Calculated properties

crystal & symmetry & system & functional & remark & volume [Å³/atom] & experiment \\
\hline
La$_{2}$MgIn$_{9}$ & No. 164 & - & PBE & - & 27.0 & - \\
Ni2SeO & P4/mmm & - & PET-OMat-S (machine-learned potential) & - & 13.8 & - \\
Ge$_{4}$TeSe$_{3}$ & No. 160 & at 2 GPa & PET-OMAD-S (machine-learned potential) & - & 22.5 & - \\
perovskite barium stannate & - & +1.2% biaxial strain in the (110) plane & PBE & - & 14.8 & unstrained BaSnO3 (Pm-3m): volume 13.87 Å³/atom (diffraction) \\
Pb2CdSn3Te6 & P4/mmm & -1% uniaxial strain along [110] & MACE-MPA-0 (machine-learned potential) & - & 32.8 & - \\
VMoZn$_{6}$ & No. 123 & - & PET-MAD-S 1.6 (machine-learned potential) & - & 13.7 & - \\
PbBi & No. 187 & - & PBE+D3 & - & 31.5 & - \\
Pb$_{2}$HfTiO$_{6}$ & No. 99 & -0.75% biaxial strain in the (100) plane & MACE-MPA-0 (machine-learned potential) & - & 13.8 & - \\
RbAlO2 & Fd-3m & - & PET-OMat-S (machine-learned potential) & - & 16.7 & volume 15.47 Å³/atom (diffraction) \\
2H delafossite copper gallium oxide & - & - & MACE-MPA-0 (machine-learned potential) & - & 11.5 & CuGaO2 (R-3m): volume 11.32 Å³/atom (diffraction) \\
AlBNP & P3m1 & - & PBE & - & 11.6 & - \\
GeSi$_{5}$N$_{8}$ & No. 6 & +1.6% uniaxial strain along [100] & CHGNet 0.3.0 (machine-learned potential) & - & 11.1 & - \\
LaNi$_{2}$Si$_{2}$ & No. 139 & - & rev-vdW-DF2 & - & 16.2 & - \\
SrAuBi & No. 194 & +0.5% biaxial strain in the (10-10) plane & PBE & - & 31.0 & unstrained SrAuBi (P63/mmc): volume 28.80 Å³/atom (diffraction) \\
TaCrMoC$_{3}$ & No. 156 & -1% biaxial strain in the (0001) plane & MACE-MPA-0 (machine-learned potential) & - & 9.9 & - \\
indium oxide (In$_{2}$O$_{3}$) & No. 12 & - & SevenNet-0 (machine-learned potential) & - & 12.8 & In2O3 (R-3c): volume 12.61 Å³/atom (diffraction) \\
orthorhombic lanthanum scandate & No. 62 & +1.5% uniaxial strain along [001] & PBEsol & - & 13.1 & unstrained LaScO3 (Pnma): volume 13.31 Å³/atom (diffraction) \\
InGaAs$_{2}$ & No. 156 & - & PW91 & - & 26.6 & - \\
NbWO$_{5}$ & No. 107 & at 8 GPa & PBE & - & 17.6 & - \\
YAlN$_{2}$ & No. 123 & - & PBE+D2 & - & 12.2 & - \\
Al4Se3S & P3m1 & -0.5% biaxial strain in the (0001) plane & PET-OMAD-S+D3(BJ) (machine-learned potential) & - & 22.4 & - \\
OsSbS & No. 14 & +1.5% uniaxial strain along [100] & PBEsol & - & 18.5 & - \\
Ta$_{3}$VO$_{10}$ & No. 38 & +1.5% biaxial strain in the (100) plane & PBE & - & 17.3 & - \\
Cs4RhCuC4 & P-3m1 & +3% biaxial strain in the (11-20) plane & vdW-DF & - & 31.5 & - \\
TaVO$_{5}$ & No. 11 & - & PBE & - & 13.3 & TaVO5 (Pnma): volume 16.19 Å³/atom (diffraction) \\
IrCo$_{3}$ & No. 36 & -0.8% biaxial strain in the (001) plane & PBE & - & 11.8 & - \\
CsCl-type MnHg & No. 221 & - & MS2 & not the ground state & 17.7 & volume 18.21 Å³/atom (diffraction) \\
copper(I) sulfide (Cu$_{2}$S) & No. 224 & - & PBEsol+D3(BJ) & - & 18.7 & Cu2S (P43212): volume 15.02 Å³/atom (diffraction) \\
In$_{12}$P$_{6}$As$_{3}$BiSb$_{2}$ & No. 1 & - & PET-OMat-S+D3(BJ) (machine-learned potential) & - & 28.8 & - \\
HfSSe & No. 164 & - & PBE+D3(BJ) & - & 22.8 & - \\
La$_{2}$ScAlO$_{6}$ & No. 123 & - & MACE-MPA-0 (machine-learned potential) & - & 12.3 & - \\
ScTaInC & No. 164 & P3m1 order with 0% unlike pairs & SevenNet-l3i5 (machine-learned potential) & - & 17.0 & - \\